NiSO4 (space group Cmcm)
functional: PBE+D3
remark: D3 may have made this false
mean atomic volume: 11 Å³ per atom
experimental value: volume = 10.68 Å³/atom (diffraction)

BaSi2O5 (space group Pnma)
functional: B3LYP
mean atomic volume: 16 Å³ per atom
experimental value: volume = 15.05 Å³/atom (diffraction)

EuCd2P2 (space group P-3m1)
functional: HSEsol
mean atomic volume: 23 Å³ per atom

pyrite-type PtSb2 (space group Pa-3)
functional: rev-vdW-DF2
mean atomic volume: 23 Å³ per atom
experimental value: volume = 22.28 Å³/atom (diffraction)